First-principles data

When CsLuZn$_3$Te$_5$ (cesium lutetium zinc telluride) (R3m) is calculated with PBEsol, Reuss's bound at 300 K, the bulk modulus in the Reuss approximation at room temperature calculated with the PBEsol functional is 37.9 GPa.
We ran PBEsol, Reuss's bound at 300 K on Li4B3N3Se2 (R32) and found that its bulk modulus in the Reuss approximation at room temperature calculated with the PBEsol functional is 16 GPa.
We ran PBEsol, Reuss's bound at 300 K on Cs2NaIrF6 (Fm-3m) and found that its bulk modulus in the Reuss approximation at room temperature calculated with the PBEsol functional is 34.8 GPa.
We ran PBEsol, Reuss's bound at 300 K on KBBF (R32) and found that its bulk modulus in the Reuss approximation at room temperature calculated with the PBEsol functional is 27 GPa. In experiments on it, the bulk modulus is 32 GPa (synchrotron powder XRD to 9.7 GPa).
We ran PBEsol, Reuss's bound at 300 K on Th2Ir2In (P4/mbm) and found that its bulk modulus in the Reuss approximation at room temperature calculated with the PBEsol functional is 131.8 GPa.
We ran PBEsol, Reuss's bound at 300 K on zinc blende magnesium selenide (F$\bar{4}$3m) and found that its bulk modulus in the Reuss approximation at room temperature calculated with the PBEsol functional is 46.5 GPa. In experiments on MgSe (Fm-3m), the bulk modulus is 62.8 GPa (powder, energy-dispersive X-ray diffraction under pressure).
When Mg(ClO4)2 (P21/c) is calculated with PBEsol, Reuss's bound at 300 K, the bulk modulus in the Reuss approximation at room temperature calculated with the PBEsol functional is 23.1 GPa.
When MgAlSiN$_3$ (P2$_1$) is calculated with PBEsol, Reuss's bound at 300 K, the bulk modulus in the Reuss approximation at room temperature calculated with the PBEsol functional is 179 GPa.
We ran PBEsol, Reuss's bound at 300 K on Cs$_2$KRhF$_6$ (cesium potassium rhodium fluoride) (Fm$\bar{3}$m) and found that its bulk modulus in the Reuss approximation at room temperature calculated with the PBEsol functional is 33 GPa.
When TaNiB (tantalum nickel boride) (Pnma) is calculated with PBEsol, Reuss's bound at 300 K, the bulk modulus in the Reuss approximation at room temperature calculated with the PBEsol functional is 283 GPa.
When potassium peroxide (Cmce) is calculated with PBEsol, Reuss's bound at 300 K, the bulk modulus in the Reuss approximation at room temperature calculated with the PBEsol functional is 31 GPa.
When NiBe3Al2 (Cmcm) is calculated with PBEsol, Reuss's bound at 300 K, the bulk modulus in the Reuss approximation at room temperature calculated with the PBEsol functional is 131 GPa.
When NaAgTe (sodium silver telluride) (P4/nmm) is calculated with PBEsol, Reuss's bound at 300 K, the bulk modulus in the Reuss approximation at room temperature calculated with the PBEsol functional is 28.2 GPa.
We ran PBEsol, Reuss's bound at 300 K on BaZnBr$_4$ (barium zinc bromide) (P$\bar{4}$2$_1$c) and found that its bulk modulus in the Reuss approximation at room temperature calculated with the PBEsol functional is 11 GPa.
When Rb2Lu3AuO6 (R-3m) is calculated with PBEsol, Reuss's bound at 300 K, the bulk modulus in the Reuss approximation at room temperature calculated with the PBEsol functional is 95 GPa.
When K2NiF4-type Rb2MgF4 (I4/mmm) is calculated with PBEsol, Reuss's bound at 300 K, the bulk modulus in the Reuss approximation at room temperature calculated with the PBEsol functional is 36.5 GPa.
When Th$_2$TiGeO$_8$ (I$\bar{4}$m2) is calculated with PBEsol, Reuss's bound at 300 K, the bulk modulus in the Reuss approximation at room temperature calculated with the PBEsol functional is 160 GPa.
When the Rb-Sr-Bi compound RbSrBi (P4/nmm) is calculated with PBEsol, Reuss's bound at 300 K, the bulk modulus in the Reuss approximation at room temperature calculated with the PBEsol functional is 15.9 GPa.
We ran PBEsol, Reuss's bound at 300 K on half-Heusler TiPtGe (F$\bar{4}$3m) and found that its bulk modulus in the Reuss approximation at room temperature calculated with the PBEsol functional is 162.5 GPa.
We ran PBEsol, Reuss's bound at 300 K on U$_2$Mo$_3$Si$_4$ (uranium molybdenum silicide) (P2$_1$/c) and found that its bulk modulus in the Reuss approximation at room temperature calculated with the PBEsol functional is 171 GPa.
When Th$_3$InN (thorium indium nitride) (Pm$\bar{3}$m) is calculated with PBEsol, Reuss's bound at 300 K, the bulk modulus in the Reuss approximation at room temperature calculated with the PBEsol functional is 99 GPa.
We ran PBEsol, Reuss's bound at 300 K on B1 cesium fluoride and found that its bulk modulus in the Reuss approximation at room temperature calculated with the PBEsol functional is 21.5 GPa. In experiments on CsF (Fm-3m), the bulk modulus is 23.89 GPa (NaCl structure, 298 K, from single-crystal elastic constants).
We ran PBEsol, Reuss's bound at 300 K on GdCrB$_4$ (gadolinium chromium boride) (Cmmm) and found that its bulk modulus in the Reuss approximation at room temperature calculated with the PBEsol functional is 207.8 GPa.
We ran PBEsol, Reuss's bound at 300 K on Hf$_2$NbB$_4$N (P6$_3$/mmc) and found that its bulk modulus in the Reuss approximation at room temperature calculated with the PBEsol functional is 271 GPa.
We ran PBEsol, Reuss's bound at 300 K on Hf4In3 (P6/mmm) and found that its bulk modulus in the Reuss approximation at room temperature calculated with the PBEsol functional is 110 GPa.
When hafnium germanate (I4$_1$/a) is calculated with PBEsol, Reuss's bound at 300 K, the bulk modulus in the Reuss approximation at room temperature calculated with the PBEsol functional is 221.3 GPa. Measurements on it find a bulk modulus of 242 GPa (high-pressure angle-dispersive powder X-ray diffraction).
We ran PBEsol, Reuss's bound at 300 K on Na$_2$CuAlP$_2$ (sodium copper aluminum phosphide) (Ibam) and found that its bulk modulus in the Reuss approximation at room temperature calculated with the PBEsol functional is 45.4 GPa.
We ran PBEsol, Reuss's bound at 300 K on Mg2Ge3O6(OH)4 (P1) and found that its bulk modulus in the Reuss approximation at room temperature calculated with the PBEsol functional is 138 GPa.
When chalcopyrite-type CuPN$_2$ is calculated with PBEsol, Reuss's bound at 300 K, the bulk modulus in the Reuss approximation at room temperature calculated with the PBEsol functional is 214.9 GPa.
When Ba$_2$Al$_6$S$_{11}$ (barium aluminum sulfide) (P1) is calculated with PBEsol, Reuss's bound at 300 K, the bulk modulus in the Reuss approximation at room temperature calculated with the PBEsol functional is 27.3 GPa.
We ran PBEsol, Reuss's bound at 300 K on lithium aluminate (I$\bar{4}$2d) and found that its bulk modulus in the Reuss approximation at room temperature calculated with the PBEsol functional is 90 GPa.
When La$_3$Lu$_4$YO$_{12}$ (lanthanum lutetium yttrium oxide) (Pm) is calculated with PBEsol, Reuss's bound at 300 K, the bulk modulus in the Reuss approximation at room temperature calculated with the PBEsol functional is 147 GPa.